Simulation summary

When Mg5Sc4 (space group I4/mmm) is calculated with DFT (PBEsol), the C33 is 69.41 GPa, the C44 is 44.30 GPa and the ν_H is 0.341.
In experiments on BaSnO3 (Pm-3m), the volume is 13.87 Å³/atom (diffraction). When cubic barium tin oxide (space group Pm-3m) is calculated with CHGNet 0.3.0 (machine-learned potential), the mean atomic volume is 14.7 Å3/atom.
We ran MS1 on Ru5Rh7 (space group P2/m) and found that its near-Fermi-level density of states (DOS, window half-width ≈ 0.4 eV) is 0.972 states/eV per atom.
When TlCNS (space group Pbcm) is calculated with DFT (r2SCAN), the calculated energy gap is 2.26 eV.
When Va(Ga)⁰ (10-fold site) in V5Ga3 (space group Fmmm) (supercell size: 32 atoms, chemical potential limit: V-rich) is calculated with DFT-LDA (remark: doubtful: it includes the strain energy of another functional's geometry), the energy of formation is 3.60 eV.
When the (001) surface of CaInF6 (space group Fm-3m) (12.9 Å film) is calculated with vdW-DF3-opt1 (remark: doubtful: it includes the strain energy of another functional's geometry), the E_surf is 0.33 J/m^2.
We ran DFT (PBEsol) on Ba4ZrTa3O12 (space group R-3m) and found that its near-Fermi-level density of states (DOS, window half-width ≈ 0.4 eV) is 0.170 states/eV per atom and its highest Γ-point phonon frequency of the simulation cell is 771.5 cm-1.
In experiments on bulk SrNi2Ge2 (ThCr2Si2 type, I4/mmm), the band gap is 0 eV (a metal, no gap). We ran HISS on the SrNi2Ge2 (101) surface (space group I4/mmm) (thickness t = 3.8 Å) and found that its calculated energy gap is 0.00 eV.
When P(O) in Ba2RuInO6 (space group Fm-3m) (1 out of 18) is calculated with r2SCAN+D3(BJ) (remark: not the ground state; doubtful: it includes the strain energy of another functional's geometry), the substitution energy E_sub is 6.09 eV.
When the HfTaC2 (101) surface (space group P4/nmm) (thickness t = 9.0 Å) is calculated with HSE03, the near-Fermi-level density of states (DOS, window half-width ≈ 0.2 eV) is 0.168 states/eV per atom.
When Ru substituting for Si in Si2N2O (space group Cmc21) (6.25% Ru) is calculated with mTASK, the calculated energy gap between occupied and unoccupied states is 1.879 eV.
When O(i)⁰ in beryllium hydride (space group I-42d) (cell size N_atoms = 48) is calculated with DD-r2SCANH, the calculated widest DOS gap near the Fermi level E_F is 7.530 eV and the calculated energy gap between occupied and unoccupied states is 7.530 eV.
We ran DFT (PBEsol) on Ga(Zn)⁰ (4-fold site) in Ca2Zn3Ga4Si (space group P-4m2) (cell size N_atoms = 30) and found that its near-Fermi-level density of states (DOS, window half-width ≈ 0.4 eV) is 0.246 states/eV per atom.
When Cs2Br2ClF3 (space group P3m1) is calculated with SevenNet-l3i5+D3(BJ) (machine-learned potential) (remark: doubtful: it relaxed to a cell whose proportions differ from the given one's by over 8%), the VRH shear modulus G is 1.20 GPa, the Young's modulus (Voigt–Reuss–Hill average) is 3.45 GPa, the highest Γ-point phonon frequency of the simulation cell is 425.2 cm-1 and the ν_H is 0.442.
We ran EV93 on O substituting for F (site 1 of 2) in In2ZrF6 (space group C2/m) (1 in 18) and found that its total magnetic moment per cell is 1 μB and its largest local magnetic moment (spin contribution) is 0.302 μB.
We ran DFT (r2SCAN) on the CoNiCuAl3 (110) surface (space group P4mm) (thickness t = 6.1 Å) and found that its total magnetic moment per atom is 0.13 μB/atom.
We ran DFT (PBEsol) on the MgHfAs2 (10-10) surface (space group R-3m) (thickness t = 4.4 Å) and found that its average nearest-neighbor distance is 2.574 Å, its z_max − z_min of the slab's atomic positions is 4.475 Å and its shortest interatomic distance is 2.540 Å.
When Cs2PtF4Cl2 (space group I4/mmm) is calculated with SevenNet-0 (machine-learned potential), the softest optical mode frequency at q = 0 (negative if unstable) is 18.05 cm-1.
When the AuCuGa2O4 (11-20) surface (space group P-6m2) (thickness t = 7.5 Å) is calculated with mBEEF, the calculated smallest valence-to-conduction band gap at the same k-point is 0.387 eV.
We ran DFT (r2SCAN) on TaW4Mo3 (space group Pmmm) and found that its near-Fermi-level density of states (DOS, window half-width ≈ 0.4 eV) is 0.419 states/eV per atom.
We ran DFT (PBEsol) on Ti4AlSb (space group C2/m) (remark: without LO-TO splitting) and found that its maximum zone-center phonon frequency (no LO-TO splitting) is 306 cm-1.
We ran DFT (r2SCAN) on the NaCuC2 (110) surface (space group P4/mmm) (thickness t = 15.8 Å) and found that its E_surf is 0.22 J/m^2.
We ran DFT (r2SCAN) on Fe2Al3 (space group I4/mmm) and found that its total magnetic moment per atom is 0.01 μB/atom.
When Al8P5Bi2As (space group Pm) is calculated with hybrid DFT (HSE06), the density ρ is 3.869 g/cc, the average nearest-neighbor distance is 2.422 Å, the cell length a is 8.089 Å, the lattice parameter b is 4.032 Å, the c-axis lattice parameter is 12.06 Å and the lattice parameter β (conventional cell) is 109.6 deg.